{"compound": "As4Ga8PSb3", "space_group": "R3m, No. 160", "method": "PET-MAD-S 1.6 (machine-learned potential)", "remark": "without LO-TO splitting", "highest Γ-point phonon frequency [cm-1]": 361}
{"compound": "NbS6SnTi", "space_group": "P3m1, No. 156", "method": "DFT-LDA", "electronic density of states near the Fermi level (within about 0.2 eV) [states/eV per atom]": 0.305}
{"compound": "CoIn6Mn5", "space_group": "Immm, No. 71", "method": "r2SCAN meta-GGA", "calculated bandgap energy [eV]": 0.0}
{"compound": "HfO6SiSn2", "space_group": "R3, No. 146", "method": "HSE12", "calculated Eg (direct) [eV]": 4.446}
{"compound": "Cu2Ni3Sn2", "space_group": "C2/m, No. 12", "system": "at 9 GPa", "method": "HSE12s", "calculated bandgap energy [eV]": 0.0}
{"compound": "CHCl3", "space_group": "P63, No. 173", "system": "at 3 GPa", "method": "DD-r2SCANH", "calculated bandgap energy [eV]": 8.4}
{"compound": "BiMn2Pd12Sb", "space_group": "I4/mmm, No. 139", "system": "moments aligned ferromagnetically", "method": "MS0", "net spin moment [μB per atom]": 0.7}
{"compound": "ZrAlMoN3", "space_group": "I4mm", "method": "r2SCAN meta-GGA", "density [g cm⁻³]": 6.910, "average nearest-neighbor distance ⟨dNN⟩ [Å]": 2.064, "cell length a [Å]": 3.061, "lattice constant c [Å]": 13.14, "mean distance d_avg of the 6 nearest atoms from the Al site [Å]": 2.096}
{"compound": "Pd4Mg3Al", "space_group": "P4/mmm", "system": "P4/mmm order with 50% unlike pairs", "method": "HSE06 hybrid DFT", "remark": "doubtful: it includes the strain energy of another functional's geometry", "energy relative to the ordered Im-3m structure [meV atom⁻¹]": -7.091}
{"compound": "Hf5ZrO2", "space_group": "C2", "method": "r2SCAN meta-GGA", "volume per atom [Å³/atom]": 17}
{"compound": "Co3Cu2", "space_group": "R-3m, No. 166", "method": "TM", "electronic density of states near the Fermi level (within about 0.2 eV) [states/eV per atom]": 0.736, "degree of spin polarisation around EF [%]": -58.88, "maximum site-projected spin moment [μB]": 1.709}
{"compound": "Bi2ClLaO4", "space_group": "P4/mmm, No. 123", "method": "HISS", "calculated Eg (direct) [eV]": 3.231, "harmonic average of the effective mass of holes over crystal directions [m₀]": 0.894, "median optical excitation energy [eV]": 8.051, "measured": "Bi2ClLaO4 (P21/c): band gap 2.79 eV (powder, optical absorption edge)"}
{"compound": "FeZn6", "space_group": "Fm-3m, No. 225", "system": "(111) plane strained biaxially by +3%", "method": "DFT (PBEsol)", "cell length a [Å]": 7.434, "density [g cm⁻³]": 7.256, "average nearest-neighbor distance ⟨dNN⟩ [Å]": 2.588, "shortest Zn–neighbor distance in the first coordination shell [Å]": 2.588, "first-shell Zn bond distance (max.) [Å]": 2.668, "strain perpendicular to the (111) plane [%]": -1.701}
{"compound": "MnB2", "space_group": "P6/mmm", "system": "+2.4% uniaxial strain along [0001]", "method": "rVV10+SOC", "calculated bandgap energy [eV]": 0.0, "measured": "unstrained MnB2 (P6/mmm): band gap 0 eV (a metal, no gap)"}
{"compound": "Pt2S5SeTi", "space_group": "P3m1, No. 156", "system": "(0001) plane strained biaxially by -1%", "method": "r2SCAN+D3(BJ)", "strain perpendicular to the (0001) plane [%]": 1.452}
{"compound": "C3H2F6O4S2", "space_group": "P21, No. 4", "system": "at 4 GPa", "method": "sX-LDA", "calculated bandgap energy [eV]": 7.0}